Calculated properties

evGW0@PBEsol predicts that B2Br3I3 (P-6) (at 1 GPa) has a theoretical E_g^dir of 4.812 eV.

HSE predicts that Sr₂SnO₄ (P2₁/c) (+0.8% uniaxial strain parallel to [010]) has a theoretical E_g^dir of 4.082 eV. As measured, unstrained Sr2SnO4 (Cmce) has an optical gap of 4.6 eV (roughly, at an unstated temperature, by optical absorption).

HSE gives ordered Mg₀.₅Hg₀.₅S₀.₂₅Se₀.₇₅ (P3m1) (at the lattice parameters of Mg₂Cd₂SSe₃) a theoretical E_g^dir of 1.039 eV, a G_VRH of 16.67 GPa, a Young's modulus (Voigt–Reuss–Hill average) of 45.36 GPa, an elastic stiffness constant C11 of 78.25 GPa, an elastic stiffness constant C12 of 46.45 GPa and an elastic stiffness constant C13 of 38.23 GPa.

HSE gives MnSnS₃ (P2₁/m) (spins antiparallel between neighbouring (010) planes) a theoretical E_g^dir of 0.359 eV and a highest spin moment of any atom of 4.280 μB.

sX-LDA gives BaLiBi (P63/mmc) (+1.8% shear strain between [0001] and [1-100]) a theoretical E_g^dir of 0.758 eV.

HSE gives ordered AgAlSe₀.₅S₁.₅ (C2/m) a theoretical E_g^dir of 3.833 eV.

HSE gives Li₂AgAsSeS₃ (Cm) (-2.4% biaxial strain parallel to (100)) a theoretical E_g^dir of 2.771 eV, a strain energy per atom of 6.100 meV atom⁻¹ and a mean in-plane normal stress in the tension-positive convention of -1.813 GPa.

DD-r2SCANH predicts that BaSeP₂O₈ (C2/m) (-4.5% biaxial strain parallel to (001)) has a theoretical E_g^dir of 5.126 eV.

HISS predicts that C₆H₄S₄ (P2₁/c) (at 4.5 GPa) has a theoretical E_g^dir of 2.119 eV and a direction-averaged hole mass m_h (harmonic mean) of 1.429 m_e.

GGA-PBEsol gives Ag4Hg2Si2SeSTe6 (P1) (remark: doubtful: the gap is so narrow that the bands may be crossed or inverted) a theoretical E_g^dir of 0.131 eV.

N12 gives ε-FeSi (P213) (-3% biaxial strain in the (110) plane) (remark: doubtful: the gap is so narrow that the bands may be crossed or inverted) a theoretical E_g^dir of 0.126 eV. When unstrained FeSi (cubic FeSi (B20), P213) is measured, the smallest direct gap is 0.07 eV (single crystal, 7 K, spectroscopic ellipsometry).

HSE predicts that InGaO₃ II (applied [1-100]–[0001] shear of +1.5%) has a theoretical E_g^dir of 3.523 eV, a strain energy per atom of 0.847 meV atom⁻¹ and a shear stress τ of 1.523 GPa. As measured, unstrained InGaO3 (β-Ga2O3 type, C2/m) has a band gap of 3.3 eV (approximate).

PBEsol0 predicts that Al₂WO₆ (P-31m) has a theoretical E_g^dir of 5.047 eV.

DFT-LDA predicts that CS2 (P42/mnm) has a theoretical E_g^dir of 2.952 eV.

PBE0 gives Li2Ba2SbBi (P-6m2) a theoretical E_g^dir of 1.938 eV.

DSH predicts that Cs₂ScI₅ (P4/mmm) (+0.75% uniaxial strain parallel to [001]) has a theoretical E_g^dir of 4.726 eV.

HISS predicts that Pb₃ZnSSe₃ (Cm) has a theoretical E_g^dir of 1.941 eV and a direction-averaged hole mass m_h (harmonic mean) of 0.400 m_e.

HSE predicts that BeHg₂Zn₂S₅ (C222₁) has a theoretical E_g^dir of 1.779 eV.

HSE gives ordered IrSbSe₀.₂₅S₀.₇₅ (R3) a theoretical E_g^dir of 2.253 eV and a direction-averaged hole mass m_h (harmonic mean) of 0.393 m_e.

HSE06+D3 predicts that CH₂As₄ (P1) has a theoretical E_g^dir of 1.959 eV and a direction-averaged hole mass m_h (harmonic mean) of 0.990 m_e.

HSE predicts that Li₃VSSe₃ (R3m) has a theoretical E_g^dir of 2.923 eV.

TM predicts that Sn₂H₂Cl₄ (P2₁/c) has a theoretical E_g^dir of 3.502 eV.

GGA-PBEsol predicts that ZrSi₃C₄ (Amm2) has a theoretical E_g^dir of 1.528 eV.

MVS predicts that C₅H₉NSe₃S (P1) has a theoretical E_g^dir of 2.115 eV.